Calculated properties

Task: estimate the PBEsol result for a neutral O-site vacancy in ZrO2 (P42/nmc) (24-atom cell, Zr-rich).
Answer: formation energy 0.68 eV

Q: What does LDA give for Pd (Fm-3m)?
A: The calculated band gap is 0.00 eV.
Measurements on it find a band gap of 0 eV (a metal, no gap).

Q: What does rev-vdW-DF2 give for a CuCo2(001) slab (P2/m) (12.1 Å film)?
A: The work function is 5.17 eV.

Task: estimate the PBE result for a hexagonal-diamond Ge(11-20) slab (P63/mmc) (4.1 Å film, hydrogen-capped).
Answer: electron affinity 2.74 eV

Q: What does PBEsol give for KCsSe (F-43m)?
A: The mean electron effective mass is 0.33 m_e.

Task: estimate the LAK result for ordered Hf0.5Zr0.5N (P-3m1).
Answer: density of states within about 0.4 eV of the Fermi level 0.233 states/eV per atom

Task: estimate the WC result for a FeB-type TiSi(001) slab (10.0 Å film).
Answer: work function 4.11 eV

Task: estimate the HSEsol result for N incorporated on the O sublattice (next to 2 Mg and 2 Zn) in ordered Mg0.25Zn0.75O (Pmm2) (25% N) (remark: doubtful).
Answer: net spin moment of the cell 0.998 μB and largest spin moment on one atom 0.568 μB

Task: estimate the PBEsol result for a hcp Co(0001) slab (P63/mmc) (5.9 Å film).
Answer: density of states within about 0.2 eV of the Fermi level 1.177 states/eV per atom, spin polarisation near the Fermi level -73.77 % and largest spin moment on one atom 1.652 μB

Q: What does PBE give for MgCdZn2O4 (Amm2)?
A: The formation energy is -1.57 eV/atom.

Task: estimate the optB88-vdW result for the (001) surface of RhSn (P213) (7.7 Å film).
Answer: work function 4.67 eV

Task: estimate the PET-OMat-S (machine-learned potential) result for D022-Ga3Ti.
Answer: formation energy -0.36 eV/atom

Q: What does PBEsol give for the (100) facet of wakefieldite (VYO4) (7.1 Å film)?
A: The surface energy is 0.56 J/m2.

Q: What does LDA give for a neutral Si vacancy in CoNiSi4 (P4/mmm) (24-atom cell, from the pure elements) (remark: doubtful: it includes the strain energy of another functional's geometry)?
A: The formation energy is 2.48 eV.

Q: What does LDA give for Se incorporated on the N sublattice (site 1 of 3) in Ti6CN5 (P-1) (1 in 10) (remark: doubtful: it includes the strain energy of another functional's geometry)?
A: The substitution energy is 5.86 eV.

Task: estimate the PET-MAD-S 1.6 (machine-learned potential) result for SnSi2 (Imm2).
Answer: formation energy 0.13 eV/atom

Q: What does PBE give for a tetragonal HfO2(100) slab (5.3 Å film) (remark: doubtful: it includes the strain energy of another functional's geometry)?
A: The surface energy is 1.69 J/m2.

Q: What does PW91 give for SnTlCsF6 (P3m1)?
A: The calculated widest gap near the Fermi level is 4.882 eV and the calculated gap between filled and empty levels is 4.882 eV.

Q: What does r2SCAN give for AlInGa2O6 (R3)?
A: The volume is 10.1 Å³/atom.

Q: What does PBEsol give for a Sn3Cu2AuNi6(10-10) slab (P-3m1) (3.6 Å film)?
A: The density of states within about 0.2 eV of the Fermi level is 0.629 states/eV per atom.

Task: estimate the PBE result for Cu3TeS3Cl (R3m).
Answer: volume 20.7 Å³/atom
In the lab, Cu3TeS3Cl (R3m) shows a volume of 20.25 Å³/atom (diffraction).

Task: estimate the PET-OMat-S+D3(BJ) (machine-learned potential) result for N incorporated on the S sublattice (next to 3 Sn) in SnZrS2Se2 (P3m1) (1 in 8).
Answer: substitution energy 2.78 eV

Task: estimate the PBE result for an anatase TiO2(100) slab (I41/amd) (5.7 Å film).
Answer: ionization energy 6.90 eV
In the lab, TiO2 (anatase, I41/amd) shows an ionisation energy of 7.3 eV (valence band maximum relative to vacuum).

Task: estimate the PBE result for an In2BAs3(11-20) slab (P3m1) (8.0 Å film).
Answer: ionization energy 4.79 eV